Q: What does rev-vdW-DF2 give for rhombohedral WS2 (+1.5% shear, axes [1-100] and [11-20]) (remark: doubtful)?
A: The conduction-band effective mass is 0.56 m0.

Q: What does rev-vdW-DF2 give for CaLaRu4Ge4 [P4/mmm] (on the lattice of CaLaCo4Ge4)?
A: The calculated Eg is 0.00 eV.

Q: What does r²SCAN+rVV10 give for C3H9ClSi [P21/m] (at 0.5 GPa)?
A: The conduction-band effective mass is 0.53 m0.

Task: estimate the WC result for Fe14CoNi [I4/mmm, no. 139] (+2% biaxial strain parallel to (001)).
Answer: mean density of states in a window of roughly ±0.4 eV centred on EF 0.964 states/eV per atom, spin polarisation in the vicinity of the Fermi level 7.51 % and largest local magnetic moment (spin contribution) 2.451 Bohr magnetons

Task: estimate the PBEsol result for B3Sb2As [P3m1, no. 156].
Answer: conduction-band effective mass 0.31 m0

Task: estimate the HSE06 result for Lu2Pd3ZnSi4 [P-4m2, no. 115].
Answer: E_form -0.84 eV atom⁻¹

Q: What does r2SCAN give for BaGd2Se3 [C2/m, no. 12] (+0.8% biaxial strain parallel to (100))?
A: The net magnetic moment μ is 0.00 μ_B/atom.

Q: What does BLYP+U+SOC give for Mg3Dy [Fm-3m, no. 225] (remark: not the ground state)?
A: The mean density of states in a window of roughly ±0.2 eV centred on EF is 0.508 states/eV per atom, the largest local magnetic moment (spin contribution) is 4.963 Bohr magnetons and the maximum on-site orbital magnetic moment (absolute value) is 2.731 Bohr magnetons.

Task: estimate the PET-OMat-S (machine-learned potential) result for RuFe3Ga4 [P4/mmm, no. 123].
Answer: E_form -0.09 eV atom⁻¹

Task: estimate the BEEF-vdW result for SnPtSSe3 [Pm, no. 6] (remark: without LO-TO splitting).
Answer: highest-frequency Γ mode without LO–TO splitting 286 cm-1

Q: What does PET-MAD-S 1.6+D3(BJ) (machine-learned potential) give for C16F8I2 [P21/c]?
A: The cell volume per atom is 15.1 Å^3/atom.
In the lab, it shows a volume of 15.33 Å³/atom (123 K, diffraction).

Task: estimate the MS-PBEl result for RuF2Cl2 [Cmmm, no. 65] (remark: not the ground state; doubtful).
Answer: directionally averaged hole effective mass (harmonic mean) 1.676 m0

Q: What does PET-OMat-S (machine-learned potential) give for Ru2Mo2Si3Ge [P4mm, no. 99]?
A: The c44 is 65.94 GPa, the ν (Hill average) is 0.349, the longitudinal sound velocity vl (polycrystalline) is 6.022 km s⁻¹, the transverse wave speed cT in a polycrystalline solid is 2.902 km s⁻¹ and the Debye temperature from elastic constants is 406.0 K.

Task: estimate the PBEsol result for SrTeWO6 [P3, no. 143].
Answer: c33 53.97 GPa, c44 34.36 GPa, ν (Hill average) 0.296, longitudinal sound velocity vl (polycrystalline) 4.009 km s⁻¹, transverse wave speed cT in a polycrystalline solid 2.158 km s⁻¹ and Debye temperature from elastic constants 290.8 K

Q: What does SevenNet-l3i5 (machine-learned potential) give for TaMn2P2 [I4/mmm] (remark: doubtful: it relaxed to a cell whose proportions differ from the given one's by over 8%)?
A: The c11 is 345.2 GPa, the c12 is 322.4 GPa, the c13 is 272.8 GPa, the c33 is 460.5 GPa and the c44 is -3.90 GPa.

Q: What does HSE06+D3 give for CSe2 [Pbcn, no. 60]?
A: The calculated smallest direct gap is 3.173 eV and the directionally averaged hole effective mass (harmonic mean) is 0.958 m0.